Q: What does G0W0@r²SCAN, plus r²SCAN's shift by spin-orbit coupling give for monoclinic hafnium oxide (at the r²SCAN equilibrium geometry)?
A: The theoretical E_gap is 6.19 eV.
In experiments on it, the band gap is 5.7 eV (monoclinic).

Q: What does GGA-PBE give for NaCl-type ytterbium phosphide?
A: The B_0 is 66 GPa.
In the lab, it shows a bulk modulus of 104 GPa (295 K, synchrotron powder X-ray diffraction under pressure).

Q: What does revPBE give for β-manganese sulfide (remark: in its own antiferromagnetic order)?
A: The magnetic moment is 0.00 Bohr magnetons per atom.

Task: estimate the HSE06+D3 result for monazite-(Nd) (neodymium phosphate).
Answer: high-frequency dielectric constant ε_∞ 3.20

Q: What does SCAN give for marcasite-type ruthenium diantimonide?
A: The formation energy per atom is -0.30 eV atom⁻¹.
Experiment gives RuSb2 (Pnnm) a formation enthalpy of -50.39 kJ/mol (powder, high-temperature direct synthesis calorimetry).

Task: estimate the RPBE result for Th3P4-type La3Se4.
Answer: magnetic moment 0.00 Bohr magnetons per atom

Task: estimate the LDA result for cobalt disulfide (space group Pa-3, #205).
Answer: B_0 165 GPa
As measured, it has a bulk modulus of 94 GPa (X-ray diffraction in a diamond anvil cell).

Q: What does LDA give for alpha-potassium bifluoride?
A: The atomic volume is 12.1 Å3/atom.
When KHF2 (I4/mcm) is measured, the volume is 13.68 Å³/atom (diffraction).

Q: What does LAK give for hexagonal perovskite Ba5Nb4O15?
A: The formation energy per atom is -3.24 eV atom⁻¹.

Task: estimate the PBE0 result for Heusler Ru2VSi.
Answer: atomic volume 12.8 Å3/atom

Q: What does HSEsol give for Co3O4 (space group Fd-3m) (remark: in its own antiferromagnetic order)?
A: The magnetic moment is 0.00 Bohr magnetons per atom.

Task: estimate the PET-OMat (a learned potential that was trained on PBE), at its own relaxed structure and not DFT's result for B1 yttrium nitride.
Answer: atomic volume 14.7 Å3/atom
Experimentally, YN (Fm-3m) has a volume of 14.50 Å³/atom (diffraction).

Q: What does LDA give for Bi4O3(BO3)2 (space group P2_1/c, #14)?
A: The static dielectric constant is 30.1.

Task: estimate the revPBE+D3 result for Na2CdGe2Se6 (space group Cc, #9).
Answer: formation energy per atom -0.58 eV atom⁻¹

Q: What does rVV10 give for Ba5(BO3)3F (space group Pnma)?
A: The formation energy per atom is -3.08 eV atom⁻¹.

Task: estimate the LC-ωPBE result for palladium(II) selenide (space group P4_2/mbc, #135) (at the r²SCAN equilibrium geometry).
Answer: theoretical direct band gap 5.24 eV

Task: estimate the vdW-DF2 result for Ti4Ni2O (space group Fd-3m, #227).
Answer: lattice constant a 11.532 Å
When it is measured, a = 11.328 Å (X-ray and neutron powder diffraction).

Q: What does r²SCAN0 give for spinel cadmium chromite?
A: The formation energy per atom is -2.27 eV atom⁻¹.

Task: estimate the r²SCAN+D3 result for Ba2V2Te2O11 (space group P2_1/m, #11).
Answer: lattice constant a 7.461 Å, cell parameter along the b axis 7.651 Å, unit cell dimension c 9.567 Å and lattice angle β 93.79 degrees

Task: estimate the vdW-DF-cx result for C16 Zr2Ni.
Answer: B_0 129 GPa
In experiments on it, the bulk modulus is 119 GPa (CuAl2 (C16) type, extrapolated to 0 K).

Task: estimate the r²SCAN+D3 result for B1 cerium monosulfide.
Answer: lattice constant a 5.775 Å
In the lab, it shows a = 5.79 Å (cubic).

Q: What does r²SCAN0 give for NaCeP2Se6 (space group P2_1/c, #14)?
A: The lattice constant a is 12.414 Å, the cell parameter along the b axis is 7.750 Å, the unit cell dimension c is 11.764 Å and the lattice angle β is 112.81 degrees.

Q: What does revPBE+D3 give for NbS2Cl2 (space group C2/m, #12)?
A: The theoretical direct band gap is 1.31 eV.

Q: What does optB88-vdW give for cubic GaV4S8?
A: The formation energy per atom is -1.04 eV atom⁻¹.

Task: estimate the r²SCANh result for Tm2ZnS4 (space group Pnma, #62) (remark: 4f levels left out).
Answer: theoretical direct band gap 3.38 eV
In experiments on it, the band gap is 3.6 eV (olivine type).

Q: What does PBE0 give for MnP-type palladium monogermanide (space group Pnma, #62)?
A: The formation energy per atom is -0.55 eV atom⁻¹.

Q: What does r²SCAN+D4 give for 2H-WSe2 (space group P63/mmc)?
A: The atomic volume is 20.8 Å3/atom.
In the lab, it shows a volume of 20.15 Å³/atom (diffraction).

Q: What does r²SCAN give for NaBaP3O9 (space group P2_12_12_1, #19)?
A: The lattice constant a is 5.792 Å, the cell parameter along the b axis is 11.108 Å and the unit cell dimension c is 12.354 Å.
Measurements on it find a = 5.785, b = 11.055, c = 12.278 Å (diffraction, on the paper's own axes).

Task: estimate the revPBE result for potassium metavanadate (space group Pbcm, #57).
Answer: lattice constant a 5.533 Å, cell parameter along the b axis 11.401 Å and unit cell dimension c 5.812 Å
When it is measured, a = 5.176, b = 10.794, c = 5.68 Å (diffraction, on the paper's own axes).

Task: estimate the revTPSS result for Ta4AlC3 (space group P63/mmc).
Answer: shear modulus (isotropic average) 159 GPa, isotropic modulus of elasticity E 394 GPa, ν_iso 0.239, C11 479 GPa, C12 139 GPa and C13 148 GPa
As measured, it has a shear modulus of 132 GPa (β, 413 MAX phase), a Young's modulus of 324 GPa and a Poisson's ratio of 0.23 (β).

Task: estimate the PBE0 result for hexagonal YAlO3 (space group P63/mmc).
Answer: atomic volume 11.7 Å3/atom
When it is measured, the volume is 12.34 Å³/atom (diffraction).

Q: What does AM05 give for Fe2As (space group P4/nmm)?
A: The longitudinal sound velocity is 5.29 km/s, the transverse speed of sound is 2.37 km/s and the Θ_D is 342 K.
In the lab, it shows a Debye temperature of 296 K (polycrystal, calorimetric, low-temperature specific heat).